At the r²SCAN level, face-centered cubic nickel(331) shows a work function of 4.48 eV. In experiments on Ni (A1 (fcc), Fm-3m), the work function is 5.01 eV (photoelectric emission).
At the r²SCAN level, barium pentatitanate (BaTi₅O₁₁) (P2₁/c, no. 14) shows a volume of 11.9 A^3/atom. Experiment gives it a volume of 11.77 Å³/atom (diffraction).
According to r2SCAN, with a whole hole, protactinium pentachloride (PaCl₅) (C2/c, no. 15) (element: Cl, hole: whole) has a first inflection point of the Cl K-edge with a full core hole of 2821.2 eV, a Cl K-edge first-peak energy with a full core hole of 2821.8 eV, a full-core-hole (FCH) Cl 1s photoabsorption cross section at the lowest-energy peak of 0.049 Mb and a position of the most intense feature in the chlorine K-edge spectrum calculated with a full 1s hole of 2828.7 eV.
According to r²SCAN, NaCl-type indium arsenide(110) has a surface energy σ of 0.53 J m-2. As measured, InAs (F-43m) has a surface energy of 0.43 J/m² (single crystal, (110) face, indentation).
According to r²SCAN, Nb2CuAl3 (P4332) has a density ρ of 6.07 g/cm^3, an energy relative to competing phases of -85 meV atom⁻¹, an atomisation energy per atom of 5.09 eV atom⁻¹ and a total DOS at the Fermi energy of 0.12 per eV per atom.
At the HSE06, on the structure from r2SCAN, of the electrons alone, at long wavelengths level, benitoite-type BaSi₄O₉ shows a HSE06 refractive index of 1.643 and an optical birefringence from the HSE06 hybrid functional of 0.023.
At the r2SCAN+rVV10 level, In₃Sc₇ (Cmmm, no. 65) shows a net spin moment of 0.00 μB/atom.
At the r²SCAN level, Au₃RhNb₁₀Ta₂ (Pmmm, no. 47) shows an E_p,mid/E_p,max of the three principal plasma energies of 0.99, a flat-surface absorptance averaged over the solar spectrum of 32 %, a visible light transmission (VLT) at 10 nm film thickness of 13 %, a LSPR quality factor −ε′/ε″ (λ = 633 nm) of 0.21, a reflectivity at 633 nm of 65 % and a reflectivity difference ΔR between polarisations at λ = 633 nm of 2 points.
At the Boltzmann equation in r2SCAN, with Rh's mass set to 27 level, spinel Rh₂MgO₄ (temperature: 300, mass of: Rh, mass: 27.0) shows a coherence fraction κ_C/(κ_P + κ_C) at room temperature from r2SCAN BTE calculations with one element's mass modified of 1.00 %, a four-phonon scattering fraction for heat-carrying modes at room temperature from the Boltzmann transport equation with r2SCAN and an altered atomic mass for one element of 3.0 %, a κ-weighted median phonon MFP at room temperature with mass substitution on one element (Boltzmann transport, r2SCAN meta-GGA) of 128.8 nm, a BTE-calculated LTC along the a axis at room temperature using r2SCAN with one element assigned a different mass of 55.12 W/(m·K), a b-direction κ_ph at room temperature from the Peierls–Boltzmann equation at the r²SCAN level, with one element assigned a different atomic mass of 55.12 W/(m·K) and a κ_L along c at room temperature (r2SCAN BTE, mass of one atomic species changed) of 55.12 W/(m·K).
At the GGA-PBEsol level, AlGeO3 (P-31m) (temperature: 300) shows a largest eigenvalue of the κ_l tensor at room temperature (Peierls–Boltzmann equation, DFT-PBEsol) of 45.16 W/(m·K), an orientation-averaged κ_ph at room temperature with all elements monoisotopic, from PBEsol Boltzmann transport of 40.99 W/(m·K), a relative contribution of four-phonon processes to the scattering of heat-carrying modes at room temperature, from the Boltzmann transport equation with the PBEsol functional of 2.1 %, a Λ_50 (PBEsol phonon BTE, 300 K) of 192.6 nm, a κ_lat (a axis, 300 K, PBEsol BTE) of 45.16 W/(m·K) and a BTE-calculated LTC parallel to the b axis at room temperature using the PBEsol functional of 45.16 W/(m·K).
According to r²SCAN, BaMoTeO5F2 (P21/c) has a density ρ of 5.20 g/cm^3, an energy relative to competing phases of -15 meV atom⁻¹ and an atomisation energy per atom of 5.02 eV atom⁻¹.
According to r2SCAN+rVV10, from the optical spectrum, Zr₅MgN₆ (P-3m1, no. 164) has an intraband plasma frequency of 5.39 eV.
According to Boltzmann equation in r2SCAN, with Si's mass set to 72.6, TiSi₂O₆ (C2/c, no. 15) (temperature: 300, grain: 20, mass of: Si, mass: 72.6) has a coherence fraction κ_C/(κ_P + κ_C) at room temperature from r2SCAN BTE calculations with one element's mass modified of 4.13 %, a four-phonon scattering fraction for heat-carrying modes at room temperature from the Boltzmann transport equation with r2SCAN and an altered atomic mass for one element of 9.6 %, a κ-weighted median phonon MFP at room temperature with mass substitution on one element (Boltzmann transport, r2SCAN meta-GGA) of 40.7 nm, a BTE-calculated LTC along the a axis at room temperature using r2SCAN with one element assigned a different mass of 8.55 W/(m·K), a b-direction κ_ph at room temperature from the Peierls–Boltzmann equation at the r²SCAN level, with one element assigned a different atomic mass of 8.15 W/(m·K) and a κ_L along c at room temperature (r2SCAN BTE, mass of one atomic species changed) of 13.28 W/(m·K).
According to r²SCAN, GaZn₂AgSe₄ (I-4, no. 82) has a density ρ of 5.45 g/cm^3 and an atomisation energy per atom of 3.02 eV atom⁻¹.
According to r2SCAN+rVV10, Sn₂CaO₃ (Pnma, no. 62) has a net spin moment of 0.00 μB/atom.
According to r²SCAN, Ru₄TaSc₃(321) (Im-3m, no. 229) has a surface energy σ of 2.48 J m-2.
According to r²SCAN, the (211) surface of MgSi23 (Pm-3n) has a surface energy σ of 1.03 J m-2.
According to r²SCAN, Ga₃Fe₂Mn₄ (I4/mmm, no. 139) has a bulk modulus B of 99 GPa.
At the r2SCAN+rVV10, from the Fermi surface level, Sn₂NiLu₂ (C2/m, no. 12) shows a ⟨ħω_p⟩ of 2.91 eV.
At the r²SCAN level, Al₃YN₄ (Cm, no. 8) shows a density ρ of 3.84 g/cm^3, an energy relative to competing phases of 279 meV atom⁻¹ and an atomisation energy per atom of 5.70 eV atom⁻¹.
According to r²SCAN, ZnBeTe2 (I-42d) has a volume of 25.4 A^3/atom.
At the HSE06 level, FeZrSbO6 (P312) shows a calculated energy gap of 3.63 eV.
According to r²SCAN, LaFe4Al8 (I4/mmm) has a density ρ of 4.83 g/cm^3, an energy relative to competing phases of -10 meV atom⁻¹, an atomisation energy per atom of 4.28 eV atom⁻¹ and a total DOS at the Fermi energy of 0.49 per eV per atom.
According to r²SCAN, the (21-30) surface of Sm3TiSb5 (P63/mcm) has a surface energy σ of 0.65 J m-2.
According to r2SCAN+rVV10, InSiSe3 (P-31m) has an a-axis lattice thermal conductivity at room temperature (r2SCAN, phonon BTE) of 4.27 W/(m·K), a lattice thermal conductivity along the b axis at room temperature (BTE, r2SCAN) of 4.27 W/(m·K), a lattice thermal conductivity along [001] at room temperature obtained by solving the BTE with r2SCAN force constants of 1.53 W/(m·K), a mean free path above which phonons carry half of the heat at room temperature (Boltzmann transport, r²SCAN) of 53.9 nm, a κ_L (avg., isotopically pure, 300 K, r2SCAN-BTE) of 3.39 W/(m·K) and a Γ_4ph/Γ_total of heat-carrying phonons at room temperature (r2SCAN, BTE) of 5.5 %.
According to r2SCAN+rVV10, CdBaAsF (P4/nmm, no. 129) has a net spin moment of 0.00 μB/atom.
At the r2SCAN+rVV10 level, In₂Ba₄Te₂S₅(110) (P4/mbm, no. 127) shows a surface energy σ of 0.67 J m-2.
According to r2SCAN+U, Mn₂OF₃ (Imma, no. 74) has a shear elastic modulus of 42 GPa and a tensile modulus of 113 GPa.
According to r²SCAN, the (110) surface of L10 FePd (P4/mmm) has a work function of 4.50 eV.
At the r2SCAN+U level, VHfO₄ (C2/m, no. 12) (remark: without scattering by spins) shows a r2SCAN+U phonon thermal conductivity in the a direction at room temperature from Boltzmann transport theory of 6.92 W/(m·K), a lattice contribution to the thermal conductivity along b at room temperature (Peierls–Boltzmann equation, r2SCAN with a Hubbard U correction) of 9.80 W/(m·K), a κ_ph ∥ c (300 K, BTE, r2SCAN with Hubbard U) of 6.05 W/(m·K), a largest principal value of the r2SCAN+U BTE lattice thermal conductivity tensor at room temperature of 9.80 W/(m·K) and a r2SCAN+U BTE mean phonon thermal conductivity at room temperature neglecting phonon-isotope scattering of 7.48 W/(m·K).
At the GGA-PBEsol level, Ca₃N (P6₃/mcm, no. 193) shows a ΔH_f of -0.61 eV atom⁻¹.
At the r²SCAN level, Ir₄SrGe₂ (P4₂/mnm, no. 136) (element: Ge) shows a principal EFG component V_zz at Ge of 6.38 10²¹ V/m², an EFG asymmetry parameter η at Ge of 0.05, a quadrupole coupling of ⁷³Ge of 30.25 MHz and a frequency of ⁷³Ge's highest NQR line of 5.04 MHz.